Ni2FeW (I4/mmm); r2SCAN with spin–orbit coupling; magneto-crystalline anisotropy energy density K_MCA: 9.28 MJ/m³; E_MCA: 2.8 meV per magnetic atom; anisotropy field: 55 T
ZnCu3Ca2 (Fmmm); r2SCAN; luminous transmittance T_lum for a 10 nm thin film: 40 %
Nb2Ir2GaBi (I-42d), 193Ir Mössbauer spectrum; r2SCAN; Ir Mössbauer ΔE_Q: -2.85 mm/s; zz component of the Ir electric-field-gradient tensor in its principal axis system: -16.9 ×10²¹ V/m²; iridium electric field gradient (EFG) asymmetry parameter: 0.77
Gd2TeSe2 (Immm); r2SCAN with spin–orbit coupling; magneto-crystalline anisotropy energy density K_MCA: 0.28 MJ/m³; E_MCA: 0.14 meV per magnetic atom
Zn2Au2Sc3 (Cmmm); r2SCAN; zz component of the Au electric-field-gradient tensor in its principal axis system: 15.4 ×10²¹ V/m²; gold electric field gradient (EFG) asymmetry parameter: 0.05; magnitude of C_Q(Au): 204 MHz; maximum gold nuclear quadrupole resonance (NQR) frequency: 102 MHz
PtSi3P2 (P1); r2SCAN with spin–orbit coupling (remark: The undoped crystal's own electrons and holes change the coefficient by 10 μV/K or more up to 10¹⁹ per cm³ at 900 K, and the second set's often at heavier doping and lower temperature too. Those values hang on the gap, and on giving electrons and holes the same relaxation time. r2SCAN usually makes a gap too narrow. HSE06 gives these bands a gap of 1.00 eV); Seebeck coefficient S of the undoped material at room temperature along the principal axis of lowest conductivity: 465 uV/K
Rb6Co3Cl14 (P1); HSE06; calculated band gap E_g: 1.2 eV
BaNiS2O8 (C2/m), T = 300 K; r2SCAN+U; percentage contribution of four-phonon processes to the scattering of heat-carrying phonons: 9; percent of lattice heat conduction due to interband phonon tunneling: 15
Zr4Ni3Ir (Pmm2); r2SCAN; zz component of the Ir electric-field-gradient tensor in its principal axis system: 25.9 ×10²¹ V/m²; iridium electric field gradient (EFG) asymmetry parameter: 0.63; magnitude of C_Q(Ir): 510 MHz; maximum iridium nuclear quadrupole resonance (NQR) frequency: 272 MHz
GaAuMn2 (P4/mmm); r2SCAN with spin–orbit coupling; magneto-crystalline anisotropy energy density K_MCA: -0.016 MJ/m³; E_MCA: -0.0030 meV per magnetic atom
GeSiSe3 (C2/m), electrons in the conduction band; r2SCAN with spin–orbit coupling (remark: The undoped crystal's own electrons and holes change the coefficient by 10 μV/K or more up to 10¹⁸ per cm³ at 900 K, and the second set's often at heavier doping and lower temperature too. Those values hang on the gap, and on giving electrons and holes the same relaxation time. r2SCAN usually makes a gap too narrow. HSE06 gives these bands a gap of 1.55 eV); max. power factor/τ (T = 300 K): 7.6 ×10¹⁰ W/(m K² s); max. power factor/τ (T = 600 K): 26 ×10¹⁰ W/(m K² s); max. power factor/τ (T = 900 K): 47 ×10¹⁰ W/(m K² s)
GaNbIr2 (I4/mmm); r2SCAN; zz component of the Ir electric-field-gradient tensor in its principal axis system: 0.51 ×10²¹ V/m²; iridium electric field gradient (EFG) asymmetry parameter: 0.00; magnitude of C_Q(Ir): 10.1 MHz; maximum iridium nuclear quadrupole resonance (NQR) frequency: 5.05 MHz
Cs3B12H12Br (R-3m), T = 300 K; r2SCAN; frequency at 50% cumulative lattice thermal conductivity: 27 1/cm; frequency at 90% cumulative lattice thermal conductivity: 59 1/cm
W2O11P2 (Pnma), W-site Nb, Wyckoff position 4c at (0.2, 0.25, 0.6), growth conditions giving the defect its lowest formation energy; r2SCAN with HSE06 band edges; midgap formation energy: 1.73 eV
Y2SrBa3Sb2O12 (R3), electrons in the conduction band; HSE06 with spin–orbit coupling; maximum S²σ/τ at 600 K for abs(S) ≥ 100 μV/K: 15 ×10¹⁰ W/(m K² s)
I-WCu2S4; GW (G0W0@r2SCAN); calculated band gap E_g: 2.5 eV [lab value: optical gap 2.1 eV (roughly, at an unstated temperature, by diffuse reflectance, on a powder)]